GGA-PBEsol gives oxygen replacing nitrogen (site 2 of 8) in trigonal ordered In0.625Ga0.25Al0.125N (P3m1) (1 of 24 replaced) a calculated gap between filled and empty levels of 0.000 eV.
HSE06 gives Nb2PdAl3 (P63/mmc) a density of states within about 0.4 eV of the Fermi level of 0.284 states/eV per atom.
GGA-PBEsol gives a neutral missing cobalt atom in tetragonal Al2Ni2PtCoMn2 (P-4m2) (32 atoms per supercell, pure elements as reference) a defect formation energy of 1.3 eV.
HSE06 gives germanium replacing tin in monoclinic SnC2O4 (C2/c) (1 of 6 replaced) a calculated widest gap near the Fermi level of 3.711 eV and a calculated gap between filled and empty levels of 3.711 eV.
MACE-MPA-0 (machine-learned potential) predicts that trigonal Bi2O3 (P31c) has a volume of 17 Å³/atom. In the lab, Bi2O3 (P-421c) shows a volume of 16.91 Å³/atom (diffraction).
PET-MAD-S 1.6 (machine-learned potential) predicts that a neutral missing scandium atom (site 1 of 2) in hexagonal SnSc4C2Se (P-6m2) (32 atoms per supercell, pure elements as reference) has a defect formation energy of 5.8 eV.
GGA-PBEsol predicts that tetragonal ZrRb2Cl4Br2 (I4/m) (remark: without LO-TO splitting) has a top optical phonon of 306 cm-1.
PET-OMat-S (machine-learned potential) predicts that antimony replacing silicon (4-fold site) in rhombohedral NiCoMo2Si2 (R3m) (1 of 8 replaced) has a substitution energy of 1.3 eV.
optB88-vdW gives trigonal Mo6Nb2C3N5 (P3m1) (remark: doubtful: it includes the strain energy of another functional's geometry) an energy of formation of -0.6 eV/atom.
PET-OMat-S (machine-learned potential) predicts that triclinic Co2Zr2HfSc2 (P1) has a bulk modulus of 87 GPa.
HSEsol gives orthorhombic AlNi5 (Pmmn) a density of states within about 0.4 eV of the Fermi level of 0.399 states/eV per atom, a spin polarisation near the Fermi level of -31.96 % and a largest spin moment on one atom of 0.783 μB.
GGA-PBEsol predicts that trigonal Al4Mo3Ti5N4 (P3m1) has an elastic constant C33 of 324.0 GPa, an elastic constant C44 of 141.2 GPa and a Poisson's ratio (Hill average) of 0.226.